Computed values

compound; space group; system; functional; remark; result; experiment
La4Rh3; I-43d; (332) surface; r2SCAN+rVV10; -; surface energy 1.17 J/m2; -
LaMg3Ir; P2_1/m, #11; -; r2SCAN+rVV10; -; "elongation of the equilibrium shape 1.08; flatness of the equilibrium shape 1.15; share of the equilibrium shape on its main form of face 23 %; mean surface energy of the equilibrium shape 0.942 J/m²; formation energy of a 5 nm particle -0.169 eV per atom; sphericity of the equilibrium shape 0.94"; -
InSiSe3; P-31m, #162; -; optB86b-vdW; -; volume 25.1 Å³/atom; -
ScTi2N2; C2/m; (311) surface; r2SCAN; -; work function 3.34 eV; -
UC5O6N2H2; C2/c, #15; -; r2SCAN+rVV10; -; magnetic moment 0.00 μB/atom; -
FeCo4Ni7; P4/mmm; -; r2SCAN; -; volume 10.7 Å³/atom; -
Y3ZrO6; R-3, #148; -; r2SCAN+rVV10; -; "shear modulus 62 GPa; Young's modulus 164 GPa"; -
CuNbO3(001) surface; C2/m, #12; atoms: as cut; r2SCAN; -; "semilocal ionisation energy 4.58 eV; semilocal electron affinity 3.35 eV"; -
Zn4Cr3Mo(P2O7)4; P1, #1; -; r2SCAN+U; -; "shear modulus 48 GPa; Young's modulus 127 GPa"; -
Th4GeSe3; I4/mmm, #139; -; r2SCAN; -; bulk modulus 102 GPa; -
VIn3Al8Sb12; P1; -; r2SCAN+rVV10; -; magnetic moment 0.00 μB/atom; -
YNiAl3; Pnma, #62; -; r2SCAN; -; computed band gap 0.00 eV; -
Y3Cu2Al7; R-3m, #166; -; r2SCAN; -; magnetic moment 0.00 μB/atom; -
Sc6Pt5Ag(100) surface; Immm, #71; -; r2SCAN; -; surface energy 1.25 J/m2; -
MgTiNi2Sb2; I-42d, #122; -; r2SCAN+rVV10; -; computed band gap 0.44 eV; MgTiNi2Sb2 (alloy, F-43m): band gap 0.22 eV (thermal activation of electrical conductivity)
(NO2)AsF6; P-1; -; r2SCAN+rVV10; -; magnetic moment 0.00 μB/atom; -
Zn15PtO16; Cm; (001) surface; r2SCAN; -; surface energy 0.97 J/m2; -
Ag3Au3In; P63/m; -; r2SCAN; with spin-orbit coupling; energy above competing phases 51 meV/atom; -
ZnSnBiAs; R3m, #160; -; r2SCAN+rVV10; -; volume 29.6 Å³/atom; -
Zn7BeTe8O32; C2, #5; -; r2SCANh; -; magnetic moment 0.00 μB/atom; -
CdZnAsBr; Pmma; -; r2SCAN; -; volume 28.3 Å³/atom; -
CaZrV2O8; I-4, #82; -; r2SCAN; -; magnetic moment 0.00 μB/atom; -
InGa7As8; F-43m, #216; -; HSE06 with spin-orbit coupling where it matters, at 300 K; -; density-of-states mass of the holes in HSE06 0.64 mₑ; -
La2HgO2S2(104) surface; P4_2/nmc, #137; -; r2SCAN; -; ionization potential 4.98 eV; -
zinc-blende AlAs; F-43m; -; LDA; -; formation energy -0.47 eV/atom; formation enthalpy -120 kJ/mol (298 K, thermochemical tables)
CsLuCdTe3; Cmcm; -; a fit to the RPA's screening (on r2SCAN's bands); -; inverse range of the screening 1.17 Å⁻¹; -
YCoC2(100) surface; Amm2, #38; spin polarization neglected; r2SCAN; -; work function 2.28 eV; -
Nb2AlC MAX phase(0001) surface; P6_3/mmc, #194; -; r2SCAN; on the Nb side of (0001), next to Nb; energy of H2O's fragments side by side in r2SCAN -2.90 eV; -
AgHg2AlSe4; I-42m; -; HSE06+D3; -; "computed least direct gap 1.06 eV; computed band gap with spin-orbit coupling 0.98 eV; density 6.84 g/cm³; energy above competing phases 6 meV/atom"; -
Ca2GaSnN; P2_1/m, #11; neutral V_{N}; r2SCAN; -; change of the net moment by a vacancy 0.00 μB; -
Ag8Cd3Zn12Ga8SnS32; P1, #1; -; r2SCANh; -; computed band gap 2.05 eV; -
Fe3Al2Ge; P6_3/mmc, #194; double counting: fixed, kelvin: 600; r2SCAN+DMFT at 600 K with a fixed double counting; -; magnetic ions' share of the states at the poorer edge of the gap by DMFT, taken as 0 if there is no gap or a wide band sets it 0.00 %; -